Sn$_5$S$_8$Se$_2$ (No. 156) | DFT (LDA) | volume 22.4 Å3/atom
2H-aluminum nitride, +0.8% biaxial strain in the (10-10) plane | DFT (PBEsol) | volume 10.6 Å3/atom; vs observed: unstrained AlN (P63mc): volume 10.43 Å³/atom (diffraction)
TiWAl$_6$ (No. 12) | DFT (PBEsol) | volume 15.1 Å3/atom
Na$_2$AgScF$_6$ (No. 225) | DFT (r2SCAN) | volume 16.2 Å3/atom